{"formula": "CsCl-type iron monoaluminide", "measured": "ordered moment = 0 μB (for Fe)", "xc": "rSCAN", "near-Fermi-level density of states (DOS, window half-width ≈ 0.2 eV) [states/eV per atom]": 1.065, "average electron speed at the Fermi level [10⁵ m/s]": 3.072, "spin polarization ratio near the Fermi energy [%]": -82.81, "maximum local spin moment [μ_B]": 0.875}
{"formula": "monoclinic yttrium pyrogermanate (Y₂Ge₂O₇)", "sg": "C2/m, no. 12", "case": "(001) in-plane biaxial strain of +2%, no out-of-plane cell relaxation", "xc": "PBEsol+SOC", "lowest optical phonon frequency at Γ (imaginary shown as negative) [cm^-1]": 24.10}
{"formula": "tetragonal BaSr₂MgO", "sg": "P4/mmm, no. 123", "xc": "WC", "formation enthalpy [eV/atom]": -1.2}
{"formula": "tetragonal Rb₂CrF₅", "sg": "P4/mmm, no. 123", "xc": "r2SCAN", "maximum local spin moment [μ_B]": 2.522}
{"formula": "rhombohedral Na₄RaP₂", "sg": "R3̄m, no. 166", "case": "-3% uniaxial deformation along [11̄00]", "xc": "HSE06", "theoretical minimum direct band gap [eV]": 1.306, "energy relative to the unstrained structure [meV/atom]": 4.536, "uniaxial stress σ (positive in tension) [GPa]": -1.894}
{"formula": "monoclinic Na₆Ga₂As₃P", "sg": "Cm, no. 8", "xc": "PBEsol", "hole eff. mass (directional harmonic avg.) [m₀]": 0.814, "polycrystalline shear modulus in the Voigt-Reuss-Hill approximation [GPa]": 10.31, "Hill-averaged Young's modulus [GPa]": 26.64, "ν_VRH": 0.291, "longitudinal sound velocity v_l (polycrystalline) [km/s]": 3.361}
{"formula": "cubic ZnRh₂In", "sg": "Fm3̄m, no. 225", "xc": "PBEsol+DMFT", "maximum long-time d-shell magnetic moment in the paramagnetic phase [μ_B]": 0.038, "largest instantaneous d-electron local moment [μ_B]": 1.113, "quasiparticle mass enhancement factor m*/m_b": 1.145}
{"formula": "SnGe", "sg": "P-3m1", "case": "+0.8% biaxial strain in the (0001) plane", "xc": "PBEsol", "near-Fermi-level density of states (DOS, window half-width ≈ 0.2 eV) [states/eV per atom]": 0.241, "average electron speed at the Fermi level [10⁵ m/s]": 4.200, "energy relative to the unstrained structure [meV/atom]": 1.064, "direction-averaged in-plane stress σ_ip (positive for tension) [GPa]": 0.716}